DFT results

According to r2SCAN meta-GGA, monoclinic lead cadmium sulfide (PbCd3S4) in Cm ((100)-plane biaxial strain: +1%) has a volume of 26 Å³/atom.
At the DFT (PBEsol) level, tetragonal Zr3MoAu2 intermetallic in P4/mmm shows a density of states within about 0.2 eV of the Fermi level of 0.903 states/eV per atom, a shear modulus (Hill average) of 38.72 GPa, a Young's modulus (Hill average) of 107.1 GPa, an elastic constant C11 of 199.4 GPa, an elastic constant C12 of 133.0 GPa and an elastic constant C13 of 129.7 GPa.
At the r2SCAN meta-GGA level, alpha-tellurium dioxide (+2.4% [100] uniaxial strain, lateral dimensions fixed) shows a lowest optical phonon at the zone centre (negative if imaginary) of 57.39 cm⁻¹, a mean electronic relative permittivity of 4.923 and a long-wavelength refractive index (mean over directions) of 2.219. Experimentally, unstrained TeO2 (P41212) has a refractive index of 2.27 (at 633 nm). Experimentally, unstrained TeO2 (alpha, tetragonal paratellurite, P41212) has an electronic permittivity of 5.38 (single crystal, along c, 300 K, FT-IR reflectance).
At the DFT (PBEsol) level, tetragonal Pt4SeS3 in I-42m shows a bulk modulus of 140 GPa.
At the HSE06 hybrid DFT level, rhombohedral rubidium silver yttrium chloride (RbAg2YCl6) in R-3 shows a volume of 33 Å³/atom.
At the DFT (PBEsol) level, orthorhombic lithium tantalum niobium oxide (Li2TaNbO6) in Amm2 ((001)-plane biaxial strain: +0.5%) shows a calculated smallest direct gap of 3.487 eV.
According to SevenNet-l3i5 (machine-learned potential), tetragonal ScHfIr2 intermetallic in P4/mmm has a shear modulus (Hill average) of 25.57 GPa, a Young's modulus (Hill average) of 73.05 GPa, an elastic constant C11 of 173.4 GPa, an elastic constant C12 of 161.9 GPa, an elastic constant C13 of 163.5 GPa and an elastic constant C33 of 225.0 GPa.
According to mTASK, Nb2TiSnS8 in P-1 (+1.5% uniaxial strain along [001]) has a density of states within about 0.4 eV of the Fermi level of 0.382 states/eV per atom.